DFT results

zinc-blende ZnSe in F-43m, -1.5% biaxial strain in the (001) plane; PBE+D3(BJ)+SOC; calculated direct gap Eg,dir 1.029 eV; vs observed: unstrained ZnSe (F-43m): band gap 2.58 eV (298 K, direct)
ordered Mg₀.₅Zn₀.₅O in P3m1, No. 156, -1.5% biaxial strain in the (0001) plane; TPSS; calculated direct gap Eg,dir 1.931 eV; vs observed: Mg0.5Zn0.5O (alloy, P63mc): band gap 4.5 eV (film)
GePb2O6 in C2; MACE-MPA-0 (machine-learned potential); volume per atom 13.8 Å3/atom
SnGeTe2 in R3m, +2% biaxial strain in the (0001) plane, other dimensions held; PET-MAD-S 1.6 (machine-learned potential); strain energy per atom 5.899 meV per atom; direction-averaged in-plane stress σip (positive for tension) 1.493 GPa
In2ScAlO6 in P4/mmm, on the lattice of La2ScAlO6; r2SCAN; mean density of states in a window of roughly ±0.2 eV centred on EF 0.289 states/eV per atom
Cs2Zn3N2Te in P6/mmm; PBE; volume per atom 31.4 Å3/atom
BiTaO4 in I41/a, on the lattice of BiVO4; PBE; mean distance to the closest neighbouring atom 1.959 Å; ⟨d⟩ from the Ta site to its 4 NNs 1.877 Å
half-Heusler ScNiSb in F-43m, No. 216; WC (remark: doubtful: the gap is so narrow that the bands may be inverted); hole conductivity effective mass (directional harmonic mean) 0.345 m_0
Ho₂Fe₁₇C in C2/m, No. 12; PBE; volume per atom 12.9 Å3/atom
GeScInSe₄ in I-4m2, No. 119; PBE (remark: doubtful); mean density of states in a window of roughly ±0.2 eV centred on EF 0.206 states/eV per atom
SbScSe2Te, sheet; PBEsol; unit-cell edge length a 3.979 Å; mean distance to the closest neighbouring atom 2.789 Å; z_max − z_min of the atomic positions 6.715 Å
BaLi₂ in P6/mmm, No. 191; r2SCAN; calculated density 2.183 g/cm³; mean distance to the closest neighbouring atom 3.378 Å; unit-cell edge length a 5.433 Å; ⟨d⟩ from the Li site to its 3 NNs 3.137 Å
cubic SrTiO3 in Pm-3m; PBE (remark: doubtful); hole conductivity effective mass (directional harmonic mean) 1.191 m_0
ordered Mg₀.₂₅Zn₀.₇₅O in Cm, No. 8, +1% uniaxial strain along [001], other dimensions held; PBEsol; hole conductivity effective mass (directional harmonic mean) 0.610 m_0; strain energy per atom 0.598 meV per atom; uniaxial stress σ (positive in tension) 1.951 GPa
YGaN₂ in R-3m, No. 166; PBEsol; calculated density 6.564 g/cm³; mean distance to the closest neighbouring atom 2.249 Å; unit-cell edge length a 3.277 Å; cell length c 15.23 Å; ⟨d⟩ from the Y site to its 6 NNs 2.343 Å
ZnHg₂STe₂ in P3m1, No. 156; MACE-MPA-0 (machine-learned potential); polycrystalline shear modulus in the Voigt-Reuss-Hill approximation 15.32 GPa; aggregate Young's modulus Y (VRH) 40.63 GPa; elastic stiffness constant C11 62.28 GPa; elastic stiffness constant C12 28.15 GPa; elastic stiffness constant C13 24.30 GPa; elastic stiffness constant C33 73.20 GPa